Calculations on a (100) slab of tetragonal GaLaO$_4$Sr (I4mm, #107) (9.6 Å film) with DFT-PBE yield an ionization potential of 4.22 eV.

With WC, we obtain for a slab cut parallel to the (0001) plane of O$_2$Si (about 9 Å thick, with Se for the outermost O) an ionization potential of 6.43 eV.

With HSE06@PBE, we obtain for a (11$\bar{2}$0) slab of WZ InP (4.2 Å film) an ionization potential of 6.02 eV. Measurements on InP (F-43m) find an ionisation energy of 5.7 eV (photoemission threshold).

Calculations on a (11$\bar{2}$0) slab of w-BN (7.6 Å film) with DFT-PBEsol yield an ionization potential of 6.67 eV.

Calculations on a (100) slab of orthorhombic SbZn (9.4 Å film) with HSE06@PBE yield an ionization potential of 5.09 eV.

With DFT-PBEsol, we obtain for a (11$\bar{2}$0) slab of rhombohedral HgTe$_2$Zn (R3m, #160) (4.4 Å film) an ionization potential of 5.22 eV.

Calculations on a sheet of BiSbSTe2 (R3m) (1 layer) with PBE+D3 (remark: doubtful) yield an ionization potential of 5.79 eV.

With DFT-PBE, we obtain for a (001) slab of baddeleyite-type O$_2$Ti (P2$_1$/c, #14) (5.0 Å film) an ionization potential of 7.43 eV. In the lab, O2Ti (P42/mnm) shows an ionisation energy of 7.36 eV (single crystal, (001) face, photoelectron spectroscopy).

Calculations on a two-dimensional (2D) nanosheet of rhombohedral Sb$_2$SeTe$_2$ (R3m, #160) (1 layer) with vdW-DF-cx (remark: doubtful) yield an ionization potential of 5.52 eV.

With DFT (LDA), we obtain for a two-dimensional (2D) nanosheet of monoclinic O$_2$PbSn (P2$_1$/m, #11) (2 layers) an ionization potential of 4.31 eV.

With DFT-PBE, we obtain for a (010) slab of orthorhombic Li$_2$NbO$_6$Ta (Amm2, #38) (6.6 Å film) an ionization potential of 7.61 eV.

Calculations on a sheet of Janus SnSSe (P3m1) (4 layers) with PBE+D3 (remark: doubtful) yield an ionization potential of 6.38 eV.

With DFT (LDA), we obtain for a (100) slab of orthorhombic Ge$_5$Si (Imm2, #44) (4.0 Å film, hydrogen-capped) an ionization potential of 4.64 eV.

Calculations on the (0001) surface of beta-Si3N4 (P63/m) (7.3 Å film) with PBE+D3(BJ) yield an ionization potential of 5.65 eV.

Calculations on the (100) surface of ZrO2 (P42/nmc) (10.8 Å film) with DFT-r2SCAN yield an ionization potential of 6.02 eV.

With HSE06+D3(BJ), we obtain for a sheet of AlCl₃ an ionization potential of 8.97 eV.

With DFT-HSE06, we obtain for the (11-20) surface of GaAlPSb (P3m1) (8.2 Å film) an ionization potential of 5.44 eV.

With DFT-PBE, we obtain for a (10$\bar{1}$0) slab of hexagonal GeSi (P6$_3$mc, #186) (10.2 Å film, hydrogen-capped) an ionization potential of 4.38 eV.

Calculations on a sheet of Cr2I2ClBr3 with DFT-PBE (remark: doubtful) yield an ionization potential of 6.22 eV.

Calculations on a two-dimensional (2D) nanosheet of GaSe with DFT-HSE06 yield an ionization potential of 6.25 eV.

With r2SCAN+rVV10, we obtain for a slab cut parallel to the (11$\bar{2}$0) plane of GaLiS$_2$ (about 8 Å thick (on the ordered crystal's own axes), with O for the outermost S) an ionization potential of 6.02 eV.

Calculations on the (110) surface of ScAlN2 (P4/mmm) (4.3 Å film) with DFT-PBE yield an ionization potential of 3.54 eV.

Calculations on a two-dimensional (2D) nanosheet of monoclinic I$_2$NbO (C2, #5) (2 layers) with PBE+D3(BJ) yield an ionization potential of 5.21 eV.

Calculations on a (10$\bar{1}$0) slab of wurtzite OZn (5.6 Å film) with HSE06@PBE yield an ionization potential of 7.37 eV. In experiments on it, the ionisation energy is 8 eV ((10-10) face).